compound; space group; system; expt.; theory; remark; result
1T-HfS2; -; P = 4.5 GPa; "HfS2 (P-3m1) at ambient pressure: a = 3.635, c = 5.856 Å; HfS2 (hexagonal, P-3m1) at ambient pressure: density = 6 g/cm³"; r2SCAN+D3(BJ); -; "lattice constant a 3.559 Å; lattice constant c 5.522 Å; density 6.651 g/cm³; mean distance to the nearest neighbour 2.510 Å; shortest distance from S to its first shell of neighbours 2.510 Å; longest distance from S to its first shell of neighbours 2.510 Å"
C49 HfSi2; Cmcm, No. 63; -; a = 3.672, b = 14.57, c = 3.641 Å (diffraction, on the paper's own axes), density = 8.03 g/cm³ (orthorhombic, theoretical (X-ray) density); r2SCAN; -; "lattice constant a 3.656 Å; lattice constant b 14.59 Å; lattice constant c 3.642 Å; density 8.024 g/cm³; mean distance to the nearest neighbour 2.554 Å; shortest distance from Hf to its first shell of neighbours 2.692 Å"
tetragonal TiCdLiNaO4; I-4, No. 82; -3% (001) biaxial strain; -; r2SCAN; -; "lattice constant a 4.858 Å; lattice constant c 8.958 Å; density 3.993 g/cm³; mean distance to the nearest neighbour 1.943 Å; shortest distance from Li to its first shell of neighbours 1.993 Å; longest distance from Li to its first shell of neighbours 1.993 Å"
hexagonal ordered ScTe0.5Se0.5; P-6m2, No. 187; -; -; r2SCAN; -; "lattice constant a 3.956 Å; lattice constant c 6.817 Å; density 5.330 g/cm³; mean distance to the nearest neighbour 2.816 Å; shortest distance from Se to its first shell of neighbours 2.781 Å; longest distance from Se to its first shell of neighbours 2.781 Å"
tetragonal Zn4Cu3Ti; P4/mmm, No. 123; -; -; r2SCAN; -; "lattice constant a 3.939 Å; lattice constant c 6.813 Å; density 7.854 g/cm³; mean distance to the nearest neighbour 2.571 Å"
tetragonal Ni2Co; I4/mmm, No. 139; -0.5% (001) biaxial strain; -; r2SCAN; -; "lattice constant a 2.435 Å; lattice constant c 10.63 Å; density 9.293 g/cm³; mean distance to the nearest neighbour 2.435 Å; shortest distance from Ni to its first shell of neighbours 2.435 Å; longest distance from Ni to its first shell of neighbours 2.479 Å"
trigonal RuBaAsO6; P312, No. 149; -; -; r2SCAN; not the ground state; "lattice constant a 5.070 Å; lattice constant c 5.797 Å; density 5.268 g/cm³; mean distance to the nearest neighbour 1.950 Å"
Ga3NPSb; P3m1; -; -; PBEsol; -; "lattice constant a 3.756 Å; lattice constant c 9.605 Å; density 5.320 g/cm³; mean distance to the nearest neighbour 2.212 Å"